Computed values

Ca2V2O7 [P-1]
functional: DFT-PBEsol
formation energy per atom: -2.84 eV per atom
experiment: formation enthalpy = -2.905 eV/atom (298 K, Kubaschewski's thermochemical tables)

SnGeSi [P-3m1, trigonal]
functional: SCAN+rVV10
formation energy per atom: 0.11 eV per atom

Sr3CaN2F2 [R-3m, rhombohedral]
functional: DFT-r2SCAN
formation energy per atom: -2.11 eV per atom

MgHg2Zn2S5 [Imm2, orthorhombic]
functional: r2SCAN+SOC
formation energy per atom: -0.82 eV per atom

MgZrTiO5 [Cmc21, orthorhombic]
functional: DFT-PBEsol
formation energy per atom: -3.17 eV per atom

BaZnIn3 [I-4m2, tetragonal]
functional: MACE-MPA-0 (machine-learned potential)
formation energy per atom: -0.32 eV per atom

WNbMoAl [P4mm]
functional: DFT-HSE06
formation energy per atom: -0.02 eV per atom

lithium indium sulfide [P-4m2, tetragonal]
functional: TM
formation energy per atom: -1.00 eV per atom

La4Ti2MgZnN2 [I4/mmm, tetragonal]
functional: DFT-PBEsol
formation energy per atom: -0.68 eV per atom

Ba2AlTaO6 [Fm-3m]
functional: SevenNet-0 (machine-learned potential)
formation energy per atom: -3.03 eV per atom

Au2Pd2In [C2/m, monoclinic]
functional: DFT-r2SCAN
formation energy per atom: -0.33 eV per atom

ordered TiSi0.75Ge0.25 [Cm, monoclinic]
functional: RPA@r2SCAN
formation energy per atom: -0.66 eV per atom

Cu2HgGeS3Se [Cm]
functional: DFT-r2SCAN
formation energy per atom: -0.37 eV per atom

Be2HgZnSe4 [Cm, monoclinic]
functional: MACE-MPA-0 (machine-learned potential)
formation energy per atom: -0.54 eV per atom

TaNb3P2N2 [Cm, monoclinic]
functional: MS0
remark: doubtful: it includes the strain energy of another functional's geometry
formation energy per atom: -0.79 eV per atom

ScAuGe [F-43m, cubic]
functional: DFT-HSE06
remark: doubtful: it includes the strain energy of another functional's geometry
formation energy per atom: -0.76 eV per atom